r²SCAN predicts that TiV4Si3 (space group I4/mcm) (+2.4% biaxial strain in the (001) plane) has a strain energy E$_s$ of 18.95 meV per atom and a mean in-plane stress σ$_∥$ (positive = tensile) of 9.533 GPa.
PBE+D3(BJ) predicts that Sb2S3 (space group R-3m) has a mean atomic volume of 24 Å3/atom. As measured, Sb2S3 (Pnma) has a volume of 24.36 Å³/atom (diffraction).
PBEsol gives YScInN3 (space group P3m1) an average electron effective mass of 0.46 m0.
PBE gives a two-dimensional structure of GaInSSe (remark: without LO-TO splitting) an ω$_{max}$(Γ) of 303 cm⁻¹.
revTPSS gives ordered Hf$_{0.25}$Zr$_{0.75}$O$_2$ (space group P-4m2) (remark: doubtful: it includes the strain energy of another functional's geometry) a formation energy per atom of -3.5 eV per atom.
LDA predicts that InAuBa$_2$Cl$_8$ (space group P4mm) has a mean density of states in a window of roughly ±0.4 eV centred on E$_F$ of 0.123 states/eV per atom.
LDA gives Sr2ZrRuO6 (space group I4/m) (at 4.5 GPa) a mean density of states in a window of roughly ±0.2 eV centred on E$_F$ of 0.312 states/eV per atom, a spin polarization P close to the Fermi level of -61.94 % and a maximum local spin moment of 1.011 Bohr magnetons.
r²SCAN gives SbFeO$_3$ (space group R3m) (uniaxial [0001] strain of +1.5%, laterally clamped) a harmonic average of the effective mass of holes over crystal directions of 1.409 m0, a maximum local spin moment of 3.980 Bohr magnetons, a strain energy E$_s$ of 0.949 meV per atom and a uniaxial stress (+ tensile, − compressive) of 1.882 GPa.
LDA predicts that Ta3VO10 (space group Pm) (at 3 GPa) (remark: doubtful) has an average electron effective mass of 1.72 m0.
PBE gives ReMo$_3$S$_5$Se$_3$ (space group Pm) (+0.75% equibiaxial strain in (001)) a mean density of states in a window of roughly ±0.4 eV centred on E$_F$ of 0.269 states/eV per atom.
PBEsol predicts that ZnHgMgO$_3$ (space group P3m1) has a lowest optical-branch frequency at the BZ center (negative for an imaginary mode) of 26.38 cm⁻¹.
PBEsol predicts that CsGeI3 (space group R3m) (remark: doubtful) has a mean electronic dielectric constant ε$_∞$ of 7.989 and a long-wavelength refractive index n$_∞$ averaged over polarisation directions of 2.826.
HSE03 predicts that HfGe2SiO8 (space group Cmm2) has a calculated smallest direct gap of 3.898 eV.
PBE gives HgCd$_6$Te$_7$ (space group R3m) (-1.5% [0001] uniaxial strain) a lattice parameter along the a axis of 4.713 Å, a c of 79.17 Å, a density of 5.785 g/cm3, a mean NN distance of 2.858 Å, a minimum distance from Te to its nearest neighbors of 2.855 Å and a largest Te–ligand distance in the first coordination shell of 2.876 Å.
PBE+D3(BJ) gives ZrWS$_2$Te$_2$ (space group P-6m2) a bulk modulus K of 48 GPa.
PBE gives a two-dimensional structure of WSeS (+2.25% uniaxial strain along the shortest lattice vector, other dimensions fixed) a harmonic average of the effective mass of holes over crystal directions of 0.594 m0, a strain energy E$_s$ of 5.868 meV per atom and a uniaxial membrane stress (negative in compression) of 2.748 N/m.
PBE predicts that MoW$_2$Si$_6$ (space group C222) (+1.6% equibiaxial strain in (100)) has a mean atomic volume of 14 Å3/atom.
r²SCAN+rVV10 predicts that CuLa (space group Pm-3m) has a calculated bandgap energy of 0.0 eV.
optB86b-vdW gives Ni$_2$FeMn (space group Pmmm) a mean density of states in a window of roughly ±0.4 eV centred on E$_F$ of 0.999 states/eV per atom and a maximum local spin moment of 2.813 Bohr magnetons.
r²SCAN gives ordered Al$_{0.25}$Ga$_{0.75}$N (space group P3m1) (-2.25% [11-20] uniaxial strain) a lowest optical-branch frequency at the BZ center (negative for an imaginary mode) of 108.6 cm⁻¹.
rigid-ion Morse (force field) gives tetragonal ZrSrO$_3$ (-2.4% equibiaxial strain in (001)) a mean atomic volume of 14 Å3/atom. Experiment gives unstrained ZrSrO3 (Pnma) a volume of 13.79 Å³/atom (diffraction).
PBE predicts that YLaO$_3$ (space group P3m1) has a mean atomic volume of 15 Å3/atom.
SevenNet-l3i5 (machine-learned potential) predicts that VAu4 (space group I4/m) (-1.2% biaxial strain in the (110) plane) has a mean atomic volume of 17 Å3/atom.
PBE+D3(BJ) predicts that Ga$_3$InTeSe$_3$ (space group P3m1) (+1% [11-20] uniaxial strain) (remark: without LO-TO splitting) has an ω$_{max}$(Γ) of 287 cm⁻¹.
SevenNet-l3i5+D3(BJ) (machine-learned potential) predicts that Cs2PtI6 (space group Fm-3m) (-1.2% biaxial strain in the (001) plane) has a mean atomic volume of 40 Å3/atom. Measurements on unstrained Cs2PtI6 (Fm-3m) find a volume of 40.73 Å³/atom (diffraction).
PET-MAD-S 1.6 (machine-learned potential) predicts that rutile WO$_2$ (-0.8% equibiaxial strain in (001)) has a strain energy E$_s$ of 2.974 meV per atom and a mean in-plane stress σ$_∥$ (positive = tensile) of -5.458 GPa.
GW (G0W0@PBE) gives zinc-blende CdS (-3% equibiaxial strain in (001)) a calculated smallest direct gap of 1.900 eV. In experiments on unstrained CdS (F-43m), the band gap is 2.5 eV.
PBE predicts that MgZn7O8 (space group Pm) (-0.8% uniaxial strain along [010]) has a calculated smallest direct gap of 0.965 eV.
PBE predicts that AlCu$_2$Ag$_2$ (space group Immm) has a mean atomic volume of 15 Å3/atom.
PBEsol predicts that BiMgK (space group P4/nmm) has a calculated bandgap energy of 0.5 eV. Measurements on it find a band gap of 0.02 eV (single crystal, 5.2 K, scanning tunnelling spectroscopy).
PET-OMAD-S+D3(BJ) (machine-learned potential) predicts that β-Sn$_3$N$_4$ (space group P6$_3$/m) (remark: without LO-TO splitting) has an ω$_{max}$(Γ) of 772 cm⁻¹.
PW91 gives V$_3$WO$_8$ (space group Pmmm) a mean density of states in a window of roughly ±0.4 eV centred on E$_F$ of 0.491 states/eV per atom, a spin polarization P close to the Fermi level of 78.29 % and a maximum local spin moment of 1.567 Bohr magnetons.